- sodium aluminium hydride (Cmcm): PET-MAD-S 1.6+D3(BJ) (machine-learned potential) formation energy from the elements -0.16 eV/atom; vs expt.: NaAlH4 (I41/a): formation enthalpy = -116 kJ/mol, or -0.201 eV per atom
- HfSn2S4Se2 (P-3m1): LDA formation energy from the elements -0.83 eV/atom
- BeCdZn4S2TeSe3 (P1): PBEsol formation energy from the elements -0.65 eV/atom
- NaLuPo2 (R-3m): optB88-vdW formation energy from the elements -1.05 eV/atom
- Ta4N3 (I4/mmm): PET-OMat-S (machine-learned potential) formation energy from the elements -0.95 eV/atom
- NbMo2 (Fd-3m): SevenNet-0 (machine-learned potential) formation energy from the elements -0.08 eV/atom
- Hf2Ir (I4/mcm): revTPSS (remark: doubtful: it includes the strain energy of another functional's geometry) formation energy from the elements -0.67 eV/atom
- TiPdAs (P-62m): WC (remark: doubtful: it includes the strain energy of another functional's geometry) formation energy from the elements -0.75 eV/atom
- WPd3Cu2 (P4/mmm): r²SCAN formation energy from the elements -0.06 eV/atom
- Rb2NaP (P63/mmc): PBEsol formation energy from the elements -0.23 eV/atom
- Ag2HgSnS2Te2 (C2): PBEsol formation energy from the elements -0.16 eV/atom
- Zn2In3 (P-3m1): r²SCAN+SOC formation energy from the elements 0.08 eV/atom
- SnSiO4 (Pnc2): r²SCAN formation energy from the elements -2.23 eV/atom
- TaZr2W3C3 (P3m1): WC (remark: doubtful: it includes the strain energy of another functional's geometry) formation energy from the elements -0.38 eV/atom
- ZrTiAg (P4/mmm): HSE06 formation energy from the elements -0.04 eV/atom
- MgPb3S4 (C2/m): r²SCAN formation energy from the elements -0.90 eV/atom
- InAl2Sb3 (Pmn21): PBEsol formation energy from the elements -0.09 eV/atom
- YScPt (P4/nmm): rMS-RPBEl formation energy from the elements -0.90 eV/atom
- BaAuZnIn (R3m): r²SCAN+rVV10 (remark: doubtful: it includes the strain energy of another functional's geometry) formation energy from the elements -0.48 eV/atom
- Hf2TaMo3 (P4mm): PET-OMat-S (machine-learned potential) formation energy from the elements -0.08 eV/atom
- LaMn2Ga2 (I4/mmm): r²SCAN (remark: not the ground state) formation energy from the elements -0.44 eV/atom
- Sc3Bi2S (Immm): PBEsol formation energy from the elements -1.08 eV/atom
- SrPd2Au4 (I4/mmm): r²SCAN formation energy from the elements -0.46 eV/atom
- TlInCd2F4Cl2 (I4mm): r²SCAN+rVV10 formation energy from the elements -1.89 eV/atom
- Sc2GeS (R-3m): HSE06 formation energy from the elements -1.49 eV/atom
- ScGaAl (P-6m2): LDA formation energy from the elements -0.58 eV/atom
- CaPdLiZn (R3m): WC formation energy from the elements -0.42 eV/atom
- Cd3Mg2SeTe4 (R3m): LDA formation energy from the elements -0.50 eV/atom
- Zr8Fe3Ni (P422): LAK (remark: doubtful: it includes the strain energy of another functional's geometry) formation energy from the elements 0.14 eV/atom
- Ag2SiTe3 (C2/c): PET-OMat-S (machine-learned potential) formation energy from the elements 0.03 eV/atom
- Sc3AlB8 (P6/mmm): PBEsol formation energy from the elements -0.70 eV/atom
- NbCoSi (F-43m): LDA formation energy from the elements -0.72 eV/atom